Relaxed structures from a DFT study of Rh on C's site in Si2CN4 (Aea2)

They can include metastable forms and reference structures, such as a clean host or a free molecule. Learned potentials proposed many of the starting structures, and made any amorphous part.

A periodic cell (C11N48RhSi24, charge +3, net moment 2 μB), relaxed in DD-RSH-CAM with forces of up to 0.22 eV/Å left:
84
Lattice="10.9346 0 0 5.4673 -6.963 -7.2743 5.4673 6.963 -7.2743" pbc="T T T"
C 16.403 0.004 -14.361
Rh 10.115 0.073 -13.433
N 19.616 -1.122 -12.176
C 19.172 -0.004 -11.977
N 13.859 -1.15 -11.882
C 13.671 0.025 -11.927
N 18.919 1.15 -11.881
N 13.478 1.201 -11.93
Si 13.138 -4.064 -9.707
Si 7.665 -4.011 -9.702
Si 10.439 -2.819 -9.718
Si 15.858 -2.787 -9.72
Si 11.453 2.806 -9.726
Si 16.955 2.789 -9.718
Si 14.218 4.032 -9.7
Si 8.751 4.068 -9.7
N 10.751 -1.182 -9.522
N 16.156 -1.163 -9.451
C 10.934 -0.004 -9.533
C 16.416 -0.003 -9.489
N 11.103 1.176 -9.521
N 16.689 1.156 -9.489
N 11.655 -3.768 -8.936
N 17.115 -3.696 -8.942
N 8.948 -3.218 -8.935
N 14.398 -3.248 -8.924
N 7.487 3.244 -8.93
N 12.939 3.216 -8.942
N 15.7 3.683 -8.942
N 10.238 3.766 -8.946
Si 11.476 -4.15 -7.259
Si 6.031 -3.963 -7.261
Si 8.787 -2.788 -7.266
Si 14.186 -2.811 -7.266
Si 7.714 2.793 -7.272
Si 13.076 2.761 -7.281
Si 15.857 3.893 -7.258
Si 10.396 4.155 -7.267
N 11.118 -5.782 -7.07
N 8.43 -1.168 -7.084
N 13.732 -1.22 -7.08
C 8.302 0.014 -7.122
C 13.568 -0.043 -7.121
N 13.392 1.131 -7.121
N 8.185 1.197 -7.127
N 10.763 5.789 -7.085
N 5.585 -5.624 -6.987
N 5.252 5.573 -6.927
N 13.001 -3.815 -6.52
N 7.533 -3.699 -6.515
N 10.275 -3.177 -6.505
N 15.708 -3.094 -6.504
N 6.187 3.042 -6.508
N 11.607 3.196 -6.512
N 14.356 3.618 -6.515
N 8.885 3.802 -6.523
Si 7.673 -4.131 -4.859
Si 13.116 -4.126 -4.853
Si 14.247 4.096 -4.885
Si 8.739 4.189 -4.86
Si 4.929 -2.784 -4.825
Si 10.412 -2.784 -4.841
Si 6.04 2.764 -4.821
Si 11.459 2.837 -4.844
N 10.726 -1.145 -4.565
C 10.97 0.024 -4.591
N 5.178 -1.16 -4.492
C 5.479 -0.008 -4.524
N 5.777 1.142 -4.469
N 11.221 1.191 -4.539
N 6.163 -3.744 -4.109
N 11.636 -3.749 -4.094
N 3.428 -3.233 -4.084
N 8.901 -3.185 -4.091
N 7.531 3.218 -4.088
N 12.962 3.3 -4.082
N 4.791 3.717 -4.101
N 10.234 3.781 -4.099
N 2.959 -1.147 -2.181
C 2.726 0.026 -2.216
C 8.227 -0.019 -2.172
N 2.492 1.201 -2.193
N 7.99 1.152 -2.175
N 8.464 -1.192 -2.095

A periodic cell (C11N48RhSi24, charge +2, net moment 1 μB), relaxed in DD-RSH-CAM with forces of up to 0.17 eV/Å left:
84
Lattice="10.9346 0 0 5.4673 -6.963 -7.2743 5.4673 6.963 -7.2743" pbc="T T T"
C 16.424 -0.002 -14.335
Rh 20.869 0.107 -13.334
N 19.492 -1.133 -12.177
C 13.657 0.003 -11.953
N 13.436 1.176 -11.982
N 13.845 -1.172 -11.899
C 19.107 0 -11.932
N 19.006 1.184 -11.882
Si 13.167 -4.166 -9.695
Si 7.688 -4.131 -9.684
Si 10.441 -2.823 -9.696
Si 15.863 -2.804 -9.715
Si 11.455 2.822 -9.706
Si 16.971 2.791 -9.714
Si 14.195 4.131 -9.693
Si 8.738 4.174 -9.681
N 10.772 -1.178 -9.529
N 16.19 -1.173 -9.482
C 10.944 0.002 -9.522
C 16.431 -0.01 -9.511
N 11.099 1.183 -9.509
N 16.691 1.151 -9.509
N 11.663 -3.775 -8.939
N 17.119 -3.706 -8.936
N 8.935 -3.202 -8.946
N 14.386 -3.215 -8.933
N 7.511 3.216 -8.94
N 12.961 3.191 -8.944
N 15.699 3.67 -8.95
N 10.239 3.773 -8.941
Si 11.486 -4.163 -7.273
Si 6.056 -3.925 -7.271
Si 8.799 -2.794 -7.283
Si 14.195 -2.804 -7.284
Si 7.722 2.797 -7.285
Si 13.069 2.768 -7.288
Si 15.847 3.856 -7.29
Si 10.401 4.159 -7.274
N 8.48 -1.164 -7.072
C 8.283 0.008 -7.09
C 13.605 -0.028 -7.09
N 13.386 1.139 -7.093
N 8.087 1.181 -7.07
N 11.181 -5.794 -7.015
N 13.817 -1.197 -7.043
N 16.094 5.619 -6.973
N 10.755 5.789 -7.047
N 5.539 -5.598 -6.913
N 13.009 -3.798 -6.52
N 7.54 -3.695 -6.506
N 10.275 -3.205 -6.51
N 15.71 -3.124 -6.498
N 6.201 3.117 -6.505
N 11.615 3.209 -6.505
N 14.363 3.634 -6.513
N 8.897 3.783 -6.519
Si 14.227 4.054 -4.861
Si 8.736 4.154 -4.851
Si 7.683 -4.131 -4.843
Si 13.133 -4.06 -4.847
Si 4.946 -2.781 -4.813
Si 10.409 -2.799 -4.847
Si 6.035 2.788 -4.818
Si 11.458 2.816 -4.842
N 5.31 -1.168 -4.574
N 10.755 -1.17 -4.611
C 5.484 0.007 -4.584
C 10.961 0.004 -4.627
N 11.173 1.177 -4.597
N 5.655 1.183 -4.544
N 6.161 -3.772 -4.106
N 11.643 -3.756 -4.094
N 3.441 -3.192 -4.078
N 8.91 -3.199 -4.083
N 7.525 3.196 -4.082
N 12.962 3.253 -4.072
N 4.797 3.771 -4.104
N 10.237 3.768 -4.096
N 2.925 -1.153 -2.201
C 2.717 0.019 -2.215
C 8.259 -0.016 -2.191
N 2.495 1.191 -2.18
N 8.063 1.159 -2.193
N 8.478 -1.189 -2.111

A periodic cell (C11N48RhSi24, charge -1), relaxed in DD-RSH-CAM with forces of up to 0.35 eV/Å left:
84
Lattice="10.9346 0 0 5.4673 -6.963 -7.2743 5.4673 6.963 -7.2743" pbc="T T T"
C 16.385 0.006 -14.358
Rh 10.162 0.035 -13.313
C 19.423 0.102 -12.222
N 19.681 -1.134 -12.132
N 13.887 -1.136 -11.873
C 13.674 0.038 -11.917
N 13.478 1.213 -11.903
N 18.737 1.061 -11.82
Si 7.674 -4.124 -9.681
Si 13.164 -4.146 -9.683
Si 10.427 -2.839 -9.701
Si 15.881 -2.814 -9.68
Si 11.44 2.827 -9.71
Si 16.926 2.805 -9.69
Si 8.704 4.141 -9.699
Si 14.19 4.138 -9.674
N 10.766 -1.187 -9.525
N 16.217 -1.176 -9.479
C 10.927 -0.005 -9.549
C 16.408 -0.001 -9.486
N 11.091 1.177 -9.533
N 16.587 1.173 -9.437
N 11.662 -3.757 -8.921
N 17.118 -3.729 -8.915
N 8.929 -3.208 -8.925
N 14.383 -3.203 -8.92
N 7.487 3.203 -8.925
N 12.935 3.204 -8.938
N 15.673 3.698 -8.93
N 10.21 3.759 -8.932
Si 11.488 -4.149 -7.256
Si 8.771 -2.801 -7.263
Si 14.187 -2.816 -7.252
Si 7.685 2.81 -7.265
Si 13.09 2.783 -7.278
Si 10.384 4.155 -7.268
Si 5.983 -4.045 -7.221
Si 15.865 4.008 -7.245
N 11.075 -5.777 -7.076
N 8.459 -1.157 -7.076
N 13.657 -1.226 -7.068
C 8.309 0.023 -7.101
C 13.51 -0.048 -7.111
N 13.337 1.127 -7.118
N 8.178 1.206 -7.086
N 10.754 5.789 -7.058
N 5.447 5.561 -6.923
N 5.454 -5.541 -6.782
N 13.001 -3.824 -6.501
N 7.52 -3.683 -6.5
N 10.27 -3.187 -6.499
N 15.726 -2.971 -6.518
N 6.164 3.024 -6.503
N 11.606 3.208 -6.503
N 14.357 3.611 -6.498
N 8.879 3.801 -6.501
Si 14.245 4.137 -4.87
Si 13.124 -4.243 -4.828
Si 7.663 -4.108 -4.848
Si 4.897 -2.788 -4.823
Si 10.415 -2.805 -4.827
Si 6.034 2.763 -4.818
Si 11.471 2.848 -4.827
Si 8.732 4.184 -4.832
N 10.741 -1.152 -4.616
C 10.96 0.02 -4.624
N 11.178 1.193 -4.598
C 5.47 -0.017 -4.502
N 5.805 1.125 -4.494
N 5.137 -1.158 -4.45
N 11.63 -3.759 -4.075
N 6.161 -3.71 -4.088
N 3.418 -3.27 -4.077
N 8.902 -3.18 -4.075
N 7.52 3.225 -4.073
N 12.962 3.285 -4.065
N 4.781 3.679 -4.073
N 10.231 3.774 -4.076
C 2.712 0.005 -2.252
N 2.888 -1.175 -2.24
N 8.39 -1.182 -2.169
C 8.225 -0.001 -2.202
N 2.552 1.188 -2.246
N 8.046 1.178 -2.208

A periodic cell (C11N48RhSi24, charge -2, net moment 1 μB), relaxed in DD-RSH-CAM with forces of up to 0.39 eV/Å left:
84
Lattice="10.9346 0 0 5.4673 -6.963 -7.2743 5.4673 6.963 -7.2743" pbc="T T T"
C 16.387 0.005 -14.366
Rh 10.108 0.003 -13.405
C 19.487 0.143 -12.243
N 19.563 -1.135 -12.125
N 13.933 -1.127 -11.871
C 13.684 0.038 -11.912
N 13.471 1.21 -11.889
N 18.754 1.074 -11.797
Si 7.671 -4.116 -9.694
Si 13.163 -4.13 -9.689
Si 10.418 -2.841 -9.715
Si 15.886 -2.798 -9.684
Si 11.449 2.829 -9.711
Si 16.922 2.829 -9.682
Si 8.705 4.141 -9.699
Si 14.207 4.148 -9.663
C 10.925 -0.003 -9.557
N 10.749 -1.183 -9.53
N 16.209 -1.156 -9.492
C 16.392 0.021 -9.496
N 11.109 1.177 -9.53
N 16.553 1.198 -9.439
N 11.663 -3.745 -8.923
N 17.125 -3.702 -8.923
N 8.93 -3.218 -8.925
N 14.384 -3.188 -8.925
N 7.494 3.197 -8.926
N 12.944 3.211 -8.94
N 15.696 3.749 -8.913
N 10.214 3.756 -8.934
Si 11.493 -4.145 -7.259
Si 8.757 -2.83 -7.263
Si 14.189 -2.815 -7.25
Si 7.691 2.774 -7.271
Si 13.101 2.791 -7.278
Si 10.379 4.15 -7.269
Si 5.949 -4.077 -7.233
Si 15.909 4.038 -7.188
N 11.085 -5.779 -7.096
N 8.449 -1.185 -7.064
N 13.651 -1.224 -7.071
C 8.35 0.001 -7.121
C 13.5 -0.046 -7.119
N 13.316 1.126 -7.132
N 8.276 1.188 -7.137
N 10.739 5.79 -7.065
N 5.339 -5.543 -6.887
N 5.538 5.424 -6.565
N 12.998 -3.815 -6.497
N 7.504 -3.711 -6.505
N 10.26 -3.205 -6.497
N 15.729 -2.956 -6.517
N 6.162 2.892 -6.537
N 11.608 3.213 -6.508
N 14.364 3.597 -6.502
N 8.874 3.789 -6.507
Si 14.248 4.182 -4.889
Si 13.134 -4.254 -4.818
Si 7.655 -4.113 -4.849
Si 4.898 -2.774 -4.824
Si 10.413 -2.809 -4.827
Si 6.032 2.769 -4.834
Si 11.476 2.857 -4.83
Si 8.73 4.188 -4.844
N 10.732 -1.149 -4.637
C 10.949 0.024 -4.638
N 11.164 1.198 -4.608
C 5.486 -0.007 -4.469
N 5.146 -1.148 -4.437
N 5.828 1.132 -4.433
N 6.162 -3.701 -4.086
N 11.632 -3.745 -4.071
N 3.419 -3.245 -4.079
N 8.902 -3.185 -4.071
N 7.516 3.245 -4.077
N 12.968 3.273 -4.078
N 4.769 3.66 -4.073
N 10.23 3.779 -4.079
N 2.888 -1.174 -2.223
N 8.376 -1.169 -2.194
C 2.701 0.005 -2.241
C 8.225 0.014 -2.213
N 2.53 1.186 -2.241
N 8.054 1.194 -2.217

A periodic cell (C11N48RhSi24, charge -3, net moment 2 μB), relaxed in DD-RSH-CAM with forces of up to 0.10 eV/Å left:
84
Lattice="10.9346 0 0 5.4673 -6.963 -7.2743 5.4673 6.963 -7.2743" pbc="T T T"
C 16.383 0.044 -14.357
Rh 11.596 -0.282 -13.273
C 13.224 0.135 -12.283
N 13.471 -1.122 -12.04
C 19.077 0.023 -11.798
N 13.754 1.228 -11.849
N 18.826 1.199 -11.839
N 19.265 -1.142 -11.676
Si 7.693 -4.032 -9.787
Si 13.184 -4.141 -9.698
Si 10.441 -2.836 -9.721
Si 15.893 -2.753 -9.705
Si 11.45 2.818 -9.744
Si 16.944 2.889 -9.689
Si 14.187 4.133 -9.658
Si 8.744 4.212 -9.722
C 10.906 0.006 -9.572
N 10.983 1.198 -9.576
N 10.81 -1.181 -9.514
C 16.396 0.07 -9.477
N 16.655 1.235 -9.47
N 16.149 -1.093 -9.419
N 17.144 -3.674 -8.957
N 10.244 3.803 -8.961
N 11.683 -3.745 -8.922
N 8.951 -3.184 -8.935
N 14.405 -3.201 -8.937
N 12.947 3.142 -8.949
N 7.517 3.277 -8.949
N 15.699 3.772 -8.897
Si 6.067 -4.17 -7.268
Si 11.493 -4.111 -7.257
Si 14.246 -2.858 -7.264
Si 8.78 -2.783 -7.28
N 12.93 0.937 -7.267
Si 13.003 2.638 -7.29
Si 7.72 2.842 -7.294
Si 10.383 4.183 -7.284
C 13.412 -0.144 -7.156
C 8.361 0.055 -7.162
N 8.262 1.24 -7.194
Si 15.756 3.889 -7.157
N 11.084 -5.739 -7.06
N 8.479 -1.127 -7.098
N 10.754 5.827 -7.082
N 5.761 -5.744 -6.951
N 13.865 -1.235 -7.008
N 13.003 -3.786 -6.501
N 7.557 -3.651 -6.503
N 15.75 -3.155 -6.534
N 10.292 -3.129 -6.501
N 6.208 2.997 -6.535
N 11.579 3.234 -6.528
N 14.331 3.191 -6.478
N 8.886 3.838 -6.531
N 15.565 5.237 -6.229
Si 14.486 4.352 -5.107
Si 7.743 -4.173 -4.861
Si 4.973 -2.836 -4.871
Si 8.65 4.321 -4.866
Si 13.139 -4.134 -4.823
Si 10.407 -2.718 -4.824
Si 6.065 2.773 -4.83
Si 11.491 2.976 -4.824
N 5.271 -1.194 -4.595
N 10.735 -1.06 -4.64
C 5.544 -0.036 -4.591
C 10.914 0.128 -4.627
N 11.087 1.304 -4.581
N 5.825 1.117 -4.534
N 6.206 -3.743 -4.108
N 11.651 -3.65 -4.072
N 3.462 -3.198 -4.1
N 8.915 -3.119 -4.066
N 7.566 3.186 -4.087
N 12.993 3.349 -4.137
N 4.816 3.655 -4.055
N 10.216 3.934 -4.118
N 2.952 -1.106 -2.265
C 2.757 0.079 -2.299
N 2.581 1.252 -2.318
C 8.191 -0.009 -2.166
N 8.037 1.175 -2.171
N 8.318 -1.194 -2.136

A periodic cell (C11N48RhSi24, charge -4, net moment 1 μB), relaxed in DD-RSH-CAM with forces of up to 0.11 eV/Å left:
84
Lattice="10.9346 0 0 5.4673 -6.963 -7.2743 5.4673 6.963 -7.2743" pbc="T T T"
C 16.387 0.001 -14.401
Rh 10.498 -0.025 -12.547
C 19.573 0.114 -12.026
N 19.633 -1.16 -11.941
N 18.722 1.039 -11.888
N 13.991 -1.18 -11.792
C 13.822 0.007 -11.791
N 13.734 1.19 -11.725
C 10.838 0.063 -10.395
Si 10.431 -2.693 -9.797
N 10.801 -1.107 -9.803
Si 11.403 2.757 -9.762
Si 14.134 4.087 -9.751
Si 13.112 -4.147 -9.7
N 11.057 1.158 -9.724
Si 16.864 2.815 -9.668
Si 8.693 4.114 -9.7
Si 7.693 -4.123 -9.648
Si 15.891 -2.893 -9.637
C 16.421 -0.046 -9.454
N 16.282 -1.238 -9.443
N 16.561 1.138 -9.405
N 11.63 -3.703 -8.951
N 8.926 -3.134 -8.957
N 17.084 -3.884 -8.862
N 14.358 -3.229 -8.931
N 7.447 3.219 -8.926
N 12.898 3.186 -8.932
N 10.183 3.737 -8.92
N 15.64 3.764 -8.927
Si 11.456 -4.126 -7.3
Si 14.155 -2.844 -7.265
Si 8.813 -2.713 -7.295
Si 13.086 2.796 -7.285
Si 7.63 2.873 -7.255
Si 10.381 4.134 -7.27
N 11.05 -5.779 -7.161
Si 15.826 4.268 -7.23
Si 6.052 -4.141 -7.096
N 13.687 -1.226 -7.105
N 8.66 -1.033 -7.144
C 13.527 -0.045 -7.113
C 8.368 0.114 -7.118
N 13.372 1.132 -7.065
N 10.779 5.778 -7.076
N 8.084 1.267 -7.037
N 5.224 5.828 -6.891
N 12.959 -3.833 -6.511
N 7.548 -3.486 -6.536
N 10.272 -3.187 -6.509
N 15.663 -3.108 -6.529
N 6.121 3.143 -6.527
N 11.586 3.18 -6.487
N 14.315 3.664 -6.504
N 8.871 3.82 -6.491
N 6.166 -5.403 -5.993
Si 7.376 -4.394 -5.046
Si 5.999 2.774 -4.871
Si 14.228 4.146 -4.864
Si 13.096 -4.278 -4.828
Si 10.328 -2.886 -4.809
Si 4.864 -2.81 -4.836
Si 11.476 2.795 -4.814
Si 8.743 4.154 -4.807
C 5.418 -0.014 -4.651
N 10.736 -1.21 -4.612
N 4.976 -1.119 -4.626
C 10.956 -0.042 -4.628
N 5.854 1.095 -4.639
N 11.186 1.136 -4.606
N 11.594 -3.808 -4.07
N 6.17 -3.549 -4.051
N 3.372 -3.262 -4.083
N 8.843 -3.25 -4.111
N 7.495 3.211 -4.095
N 4.724 3.566 -4.091
N 12.944 3.253 -4.041
N 10.228 3.693 -4.041
N 8.292 -1.196 -2.262
N 2.901 -1.184 -2.233
C 2.757 0.001 -2.234
C 8.144 -0.019 -2.244
N 2.638 1.189 -2.221
N 7.98 1.171 -2.203

A periodic cell (C11N48RhSi24, charge -5), relaxed in DD-RSH-CAM with forces of up to 0.15 eV/Å left:
84
Lattice="10.9346 0 0 5.4673 -6.963 -7.2743 5.4673 6.963 -7.2743" pbc="T T T"
C 16.387 0.006 -14.395
Rh 10.496 -0.09 -12.475
C 19.626 0.132 -11.994
N 19.565 -1.166 -11.881
N 18.733 1.046 -11.892
N 13.994 -1.191 -11.788
C 13.816 -0.006 -11.789
N 13.729 1.177 -11.722
C 10.811 0.096 -10.359
Si 10.421 -2.669 -9.792
N 10.782 -1.091 -9.751
Si 14.148 4.082 -9.755
Si 7.69 -4.123 -9.655
Si 13.101 -4.149 -9.697
Si 11.41 2.751 -9.742
Si 16.863 2.812 -9.67
Si 8.696 4.116 -9.701
Si 15.89 -2.9 -9.64
N 11.075 1.161 -9.631
C 16.436 -0.058 -9.462
N 16.285 -1.249 -9.445
N 16.583 1.123 -9.416
N 11.623 -3.703 -8.952
N 8.915 -3.139 -8.953
N 17.075 -3.899 -8.875
N 14.356 -3.232 -8.934
N 7.451 3.214 -8.933
N 12.905 3.204 -8.926
N 15.636 3.738 -8.935
N 10.186 3.752 -8.922
Si 11.455 -4.116 -7.301
Si 14.158 -2.841 -7.265
Si 8.799 -2.725 -7.292
Si 13.107 2.817 -7.281
Si 7.624 2.878 -7.258
Si 10.385 4.135 -7.274
Si 15.838 4.346 -7.251
N 11.055 -5.775 -7.162
Si 6.044 -4.173 -7.108
N 13.71 -1.215 -7.109
N 8.634 -1.042 -7.13
C 13.545 -0.033 -7.115
C 8.357 0.109 -7.117
N 13.391 1.144 -7.062
N 10.767 5.785 -7.066
N 8.084 1.266 -7.043
N 16.149 5.892 -7.007
N 12.956 -3.818 -6.511
N 7.534 -3.502 -6.538
N 10.263 -3.188 -6.509
N 15.664 -3.119 -6.532
N 6.124 3.152 -6.533
N 11.594 3.188 -6.489
N 14.327 3.685 -6.503
N 8.877 3.815 -6.493
N 6.159 -5.421 -6.009
Si 7.331 -4.437 -5.067
Si 5.991 2.791 -4.883
Si 14.231 4.179 -4.865
Si 13.106 -4.287 -4.826
Si 10.326 -2.895 -4.807
Si 4.87 -2.824 -4.837
Si 11.482 2.794 -4.819
Si 8.739 4.142 -4.811
C 5.429 -0.015 -4.663
N 5.838 1.104 -4.653
N 10.748 -1.215 -4.626
N 5.015 -1.13 -4.635
C 10.958 -0.047 -4.64
N 11.179 1.133 -4.619
N 11.598 -3.811 -4.072
N 3.372 -3.245 -4.085
N 8.844 -3.244 -4.113
N 7.494 3.202 -4.093
N 4.727 3.574 -4.085
N 6.162 -3.578 -4.047
N 12.948 3.235 -4.048
N 10.227 3.686 -4.044
N 8.294 -1.193 -2.294
C 8.148 -0.019 -2.255
N 2.902 -1.182 -2.236
C 2.75 0 -2.232
N 2.635 1.188 -2.218
N 7.976 1.172 -2.202

A periodic cell (C11N48RhSi24, charge -1), relaxed in DD-RSH-CAM with forces of up to 0.15 eV/Å left:
84
Lattice="10.9346 0 0 5.4673 -6.963 -7.2743 5.4673 6.963 -7.2743" pbc="T T T"
C 16.385 0.007 -14.359
Rh 10.313 -0.021 -13.291
N 19.635 -1.15 -12.2
C 19.471 0.093 -12.242
N 13.896 -1.128 -11.866
C 13.689 0.048 -11.905
N 18.806 1.068 -11.862
N 13.5 1.224 -11.887
Si 7.671 -4.122 -9.678
Si 13.158 -4.145 -9.685
Si 10.42 -2.831 -9.71
Si 15.877 -2.823 -9.677
Si 11.434 2.841 -9.713
Si 16.927 2.796 -9.695
Si 8.698 4.144 -9.697
Si 14.19 4.135 -9.68
C 10.918 0.007 -9.567
N 11.088 1.188 -9.554
N 10.749 -1.175 -9.541
N 16.216 -1.186 -9.477
C 16.419 -0.013 -9.487
N 16.614 1.159 -9.441
N 11.655 -3.75 -8.928
N 17.109 -3.744 -8.909
N 8.924 -3.199 -8.928
N 14.377 -3.205 -8.921
N 7.483 3.204 -8.925
N 12.929 3.21 -8.94
N 15.669 3.681 -8.931
N 10.203 3.765 -8.929
Si 11.481 -4.147 -7.265
Si 8.776 -2.794 -7.266
Si 14.172 -2.812 -7.259
Si 7.685 2.811 -7.265
Si 13.069 2.776 -7.285
Si 10.377 4.159 -7.265
Si 5.979 -4.026 -7.206
Si 15.849 3.975 -7.241
N 11.073 -5.776 -7.084
N 13.631 -1.231 -7.073
N 8.476 -1.149 -7.071
C 13.479 -0.053 -7.127
C 8.325 0.031 -7.1
N 13.296 1.118 -7.146
N 8.196 1.213 -7.09
N 10.755 5.79 -7.055
N 5.398 5.528 -6.904
N 5.512 -5.48 -6.56
N 12.994 -3.828 -6.508
N 7.523 -3.668 -6.502
N 10.27 -3.187 -6.499
N 15.708 -2.967 -6.521
N 6.162 3.009 -6.508
N 11.594 3.206 -6.501
N 14.347 3.568 -6.498
N 8.871 3.811 -6.5
Si 7.654 -4.104 -4.851
Si 14.237 4.13 -4.884
Si 13.138 -4.241 -4.837
Si 4.894 -2.778 -4.824
Si 10.419 -2.813 -4.825
Si 6.031 2.769 -4.819
Si 11.466 2.844 -4.826
Si 8.727 4.19 -4.83
N 10.762 -1.163 -4.611
C 10.968 0.012 -4.622
N 11.176 1.188 -4.597
N 5.12 -1.144 -4.461
C 5.461 -0.006 -4.503
N 5.802 1.134 -4.485
N 11.635 -3.779 -4.083
N 6.167 -3.677 -4.079
N 3.416 -3.258 -4.076
N 8.902 -3.176 -4.081
N 7.514 3.233 -4.071
N 12.957 3.284 -4.064
N 4.771 3.679 -4.078
N 10.225 3.767 -4.073
N 2.883 -1.173 -2.234
N 8.401 -1.181 -2.175
C 2.708 0.007 -2.247
C 8.225 -0.002 -2.207
N 2.548 1.19 -2.238
N 8.039 1.176 -2.209

A periodic cell (C11N48RhSi24, charge +1, net moment 2 μB), relaxed in DD-RSH-CAM with forces of up to 0.30 eV/Å left:
84
Lattice="10.9346 0 0 5.4673 -6.963 -7.2743 5.4673 6.963 -7.2743" pbc="T T T"
C 16.41 0.004 -14.342
Rh 20.966 0.082 -13.398
N 19.562 -1.134 -12.167
C 19.143 -0.006 -11.962
N 13.857 -1.159 -11.894
C 13.674 0.019 -11.931
N 13.488 1.196 -11.927
N 18.939 1.163 -11.892
Si 13.164 -4.162 -9.69
Si 7.687 -4.122 -9.682
Si 10.438 -2.827 -9.701
Si 15.871 -2.807 -9.699
Si 11.455 2.822 -9.711
Si 16.956 2.803 -9.703
Si 14.198 4.134 -9.688
Si 8.731 4.166 -9.684
N 10.768 -1.18 -9.526
N 16.18 -1.167 -9.469
C 10.937 0.001 -9.535
C 16.422 -0.003 -9.505
N 11.089 1.182 -9.522
N 16.678 1.159 -9.508
N 11.66 -3.765 -8.935
N 17.128 -3.704 -8.931
N 8.935 -3.195 -8.942
N 14.389 -3.22 -8.93
N 7.505 3.218 -8.934
N 12.957 3.191 -8.946
N 15.696 3.687 -8.939
N 10.236 3.772 -8.941
Si 11.476 -4.15 -7.272
Si 6.028 -4.008 -7.26
Si 8.779 -2.797 -7.278
Si 14.198 -2.817 -7.276
Si 7.713 2.806 -7.276
Si 13.083 2.768 -7.291
Si 15.857 3.921 -7.271
Si 10.404 4.158 -7.273
N 8.455 -1.162 -7.071
C 8.288 0.015 -7.091
C 13.587 -0.038 -7.094
N 13.37 1.13 -7.099
N 8.126 1.193 -7.074
N 11.127 -5.782 -7.033
N 13.793 -1.207 -7.047
N 10.774 5.789 -7.048
N 5.544 -5.632 -6.942
N 5.236 5.613 -6.937
N 12.995 -3.796 -6.511
N 7.532 -3.705 -6.511
N 10.267 -3.191 -6.507
N 15.709 -3.12 -6.503
N 6.192 3.093 -6.507
N 11.62 3.205 -6.507
N 14.362 3.62 -6.506
N 8.899 3.793 -6.514
Si 7.68 -4.127 -4.85
Si 14.238 4.065 -4.865
Si 13.125 -4.088 -4.84
Si 4.936 -2.793 -4.828
Si 10.404 -2.793 -4.842
Si 6.045 2.78 -4.823
Si 11.463 2.831 -4.839
Si 8.738 4.167 -4.845
N 5.244 -1.17 -4.555
N 10.755 -1.158 -4.615
C 5.481 -0.005 -4.574
C 10.961 0.016 -4.624
N 11.172 1.19 -4.591
N 5.714 1.161 -4.544
N 6.165 -3.753 -4.102
N 11.636 -3.75 -4.088
N 3.44 -3.217 -4.076
N 8.905 -3.186 -4.083
N 7.53 3.206 -4.078
N 12.967 3.264 -4.073
N 4.795 3.734 -4.098
N 10.242 3.78 -4.089
N 2.914 -1.158 -2.22
C 2.723 0.019 -2.233
C 8.236 -0.015 -2.199
N 2.531 1.196 -2.209
N 8.029 1.158 -2.207
N 8.443 -1.189 -2.14

A periodic cell (C11N48RhSi24, net moment 3 μB), relaxed in DD-RSH-CAM with forces of up to 0.15 eV/Å left:
84
Lattice="10.9346 0 0 5.4673 -6.963 -7.2743 5.4673 6.963 -7.2743" pbc="T T T"
C 16.399 0.004 -14.345
Rh 10.211 0.035 -13.445
N 19.584 -1.132 -12.144
C 19.162 -0.005 -11.98
N 13.872 -1.141 -11.877
C 13.674 0.035 -11.921
N 18.897 1.146 -11.884
N 13.488 1.212 -11.91
Si 13.154 -4.161 -9.693
Si 7.674 -4.12 -9.683
Si 10.427 -2.832 -9.702
Si 15.868 -2.814 -9.687
Si 11.442 2.824 -9.708
Si 16.938 2.809 -9.693
Si 14.191 4.131 -9.68
Si 8.715 4.166 -9.687
N 10.761 -1.184 -9.534
N 16.179 -1.171 -9.469
C 10.926 -0.002 -9.543
C 16.42 -0.007 -9.503
N 11.08 1.18 -9.525
N 16.674 1.155 -9.503
N 11.653 -3.764 -8.929
N 17.117 -3.717 -8.927
N 8.925 -3.195 -8.938
N 14.374 -3.219 -8.93
N 7.494 3.219 -8.93
N 12.939 3.2 -8.946
N 15.669 3.669 -8.933
N 10.219 3.766 -8.936
Si 11.473 -4.151 -7.264
Si 8.771 -2.79 -7.273
Si 14.191 -2.822 -7.272
Si 7.696 2.817 -7.27
Si 13.086 2.777 -7.289
Si 15.873 4.002 -7.258
Si 10.39 4.158 -7.271
Si 6.017 -4.06 -7.245
N 13.734 -1.22 -7.054
N 8.467 -1.149 -7.079
C 8.31 0.03 -7.104
C 13.556 -0.045 -7.101
N 13.362 1.127 -7.109
N 8.169 1.211 -7.093
N 10.774 5.787 -7.052
N 11.099 -5.779 -7.039
N 5.437 5.588 -7.031
N 5.732 -5.679 -6.934
N 12.991 -3.808 -6.509
N 7.523 -3.671 -6.498
N 10.266 -3.183 -6.504
N 15.703 -3.097 -6.512
N 6.174 3.05 -6.509
N 11.608 3.203 -6.506
N 14.354 3.631 -6.509
N 8.887 3.802 -6.504
Si 14.234 4.09 -4.874
Si 7.67 -4.113 -4.849
Si 13.116 -4.127 -4.839
Si 4.92 -2.8 -4.835
Si 10.402 -2.793 -4.835
Si 6.032 2.771 -4.827
Si 11.462 2.84 -4.833
Si 8.73 4.184 -4.836
N 10.749 -1.154 -4.614
C 10.959 0.02 -4.621
N 11.174 1.193 -4.592
N 5.196 -1.17 -4.536
C 5.476 -0.014 -4.549
N 5.756 1.142 -4.51
N 11.627 -3.755 -4.085
N 6.16 -3.737 -4.093
N 3.424 -3.231 -4.077
N 8.9 -3.177 -4.08
N 7.518 3.219 -4.08
N 12.954 3.288 -4.068
N 4.779 3.71 -4.088
N 10.233 3.779 -4.083
C 2.726 0.021 -2.251
N 2.56 1.202 -2.253
N 2.913 -1.156 -2.235
N 8.411 -1.19 -2.15
C 8.227 -0.012 -2.196
N 8.033 1.165 -2.201
